Computed values

When tetragonal CaH4KRb (I4mm, no. 107) (under +1.8% shear between [001] and [100]) is calculated with PBEsol+D3(BJ), the energy relative to the unstrained cell is 0.212 meV/atom and the shear stress is 0.201 GPa.

We ran DFT-PBEsol on tetragonal BiLiOSr2 (P4/mmm, no. 123) and found that its bulk modulus is 49 GPa.

We ran DFT-PBEsol on Rh3Cu6InSn2 (C2/m) (+1.5% shear strain between [010] and [100]) and found that its lowest optical phonon at the zone centre (negative if imaginary) is 75.52 cm⁻¹.

When Cd4SnTe5 (I4/mmm) is calculated with TASK, the density of states within about 0.2 eV of the Fermi level is 0.180 states/eV per atom.

We ran DFT (LDA) on hexagonal CoSiTi (P-62m, no. 189) (-1.2% [11-20] uniaxial strain) and found that its density of states within about 0.2 eV of the Fermi level is 0.700 states/eV per atom, its energy relative to the unstrained cell is 1.254 meV/atom and its uniaxial stress, positive in tension is -3.247 GPa.

When orthorhombic ordered In0.25Al0.75P0.75As0.25 (Pmm2, no. 25) (under biaxial strain of +0.75% in the (001) plane) is calculated with DFT-PBEsol, the lowest optical phonon at the zone centre (negative if imaginary) is 70.76 cm⁻¹, the mean electronic relative permittivity is 9.237 and the long-wavelength refractive index (mean over directions) is 3.039.

We ran HISS on GdCo3B2 (P6/mmm) and found that its volume is 11 Å³/atom. Measurements on GdCo3B2 (P6/mmm) find a volume of 11.15 Å³/atom (diffraction).

We ran DFT-PBEsol on triclinic Hg4S3Se3Zn2 (P1, no. 1) and found that its energy of formation is -0.4 eV/atom.

We ran DFT (LDA) on rhombohedral ordered Hg0.8Zn0.2S0.8Se0.2 (R3m, no. 160) and found that its volume is 24 Å³/atom.

We ran evGW0@PBEsol on K3Ta2PO9 (P-3m1) and found that its calculated smallest direct gap is 4.476 eV.

We ran DFT-r2SCAN on Zn2TiO4 (C2/m) (on the lattice of Zn2HfO4) and found that its mean distance to the nearest neighbour is 1.964 Å and its mean distance from the Ti site to its 6 nearest neighbours is 2.036 Å.

When rhombohedral BiLa6Se12 (R-3, no. 148) is calculated with AM05, the density of states within about 0.4 eV of the Fermi level is 0.387 states/eV per atom.

When Sb4SSeTe4 (Pm) is calculated with DFT (LDA) (remark: doubtful: the gap is so narrow that the bands may be inverted), the mean electron mass is 0.10 m_e.

When trigonal Cd2MgS2Te (P3m1, no. 156) is calculated with DFT-PBEsol, the energy of formation is -0.7 eV/atom.

When Ti3Mg2 (R-3m) (-2.4% biaxial strain in the (0001) plane) is calculated with DFT-PBEsol (remark: without LO-TO splitting), the top optical phonon is 319 cm-1.

We ran DFT-HSE06 on CdMg3ZnS2Te3 (Cm) (remark: doubtful: it includes the strain energy of another functional's geometry) and found that its energy of mixing from CdZn4S2Te3 and CdMg4S2Te3 in the Cm structure is 32.53 meV/atom.

When monoclinic ordered PbS0.25Te0.75 (C2/m, no. 12) (+1.5% [010] uniaxial strain, lateral dimensions fixed) is calculated with DFT-HSE06, the calculated band gap is 1.1 eV.

We ran DFT-r2SCAN on tetragonal CuMoTi (P4/nmm, no. 129) and found that its lowest optical phonon at the zone centre (negative if imaginary) is 119.8 cm⁻¹.

When rhombohedral Mg7Se2Te5 (R3m, no. 160) is calculated with PET-MAD-S 1.6 (machine-learned potential), the shear modulus (Hill average) is 13.80 GPa, the Young's modulus (Hill average) is 36.94 GPa, the elastic constant C11 is 60.40 GPa, the elastic constant C12 is 27.89 GPa, the elastic constant C13 is 24.82 GPa and the elastic constant C33 is 66.84 GPa.

When orthorhombic magnesium titanate (Cmcm, no. 63) is calculated with DFT (LDA), the volume is 9 Å³/atom. In experiments on MgTiO3 (R-3), the volume is 10.25 Å³/atom (diffraction).

We ran GFN1-xTB (tight binding) on tetragonal Al4NP3 (P-4m2, no. 115) and found that its lowest optical phonon at the zone centre (negative if imaginary) is 98.43 cm⁻¹.

When RbNaTeCl6 (P312) is calculated with DD-RSH-CAM, the calculated band gap is 5.5 eV.

When tetragonal C2SiTi (P-4m2, no. 115) (under 6 GPa pressure) is calculated with PBEsol on HSE06 bands+SOC, the hole mobility at 300 K (mean over directions) is 262.4 cm²/(V s), the hole mobility at 300 K (in the basal plane) is 158.4 cm²/(V s) and the hole mobility at 300 K (along c) is 470.3 cm²/(V s).

We ran DFT-HSE06 on orthorhombic ordered Zr1.5Hf0.5N (Amm2, no. 38) (fixed Zr3TiN2 cell) and found that its density of states within about 0.2 eV of the Fermi level is 0.350 states/eV per atom.

When orthorhombic Mo2PtRh (Pmm2, no. 25) is calculated with BEEF-vdW, the volume is 15 Å³/atom.

When trigonal Al5As5GaSb (P3m1, no. 156) is calculated with DFT-PBEsol, the elastic Debye temperature is 344.4 K.

When Cd4Hg3S6Se (R3m) (at 2 GPa) is calculated with DFT-HSE06, the calculated band gap is 0.7 eV.

We ran DFT-PBEsol on Ca2LaS3 (P-3m1) (remark: without LO-TO splitting) and found that its top optical phonon is 300 cm-1.

When Mg2Zn3Se5 (R3m) is calculated with MACE-MPA-0 (machine-learned potential) (remark: without LO-TO splitting), the top optical phonon is 306 cm-1.

When trigonal MgO8S2Sr (P-3m1, no. 164) is calculated with DFT-PBEsol, the shear modulus (Hill average) is 36.73 GPa, the Young's modulus (Hill average) is 94.00 GPa, the elastic constant C11 is 147.3 GPa, the elastic constant C12 is 67.04 GPa and the elastic constant C13 is 36.89 GPa.

We ran PET-MAD-S 1.6 (machine-learned potential) on Al6P2As3Sb (P3m1) and found that its energy of formation is -0.6 eV/atom.

We ran MN15-L on cubic ordered Ga0.75Al0.25N (P-43m, no. 215) (-0.8% [001] uniaxial strain) and found that its calculated band gap is 2.9 eV. Experimentally, Ga0.75Al0.25N (alloy, P63mc) has a band gap of 3.95 eV (film, 106 nm, 300 K, spectroscopic ellipsometry).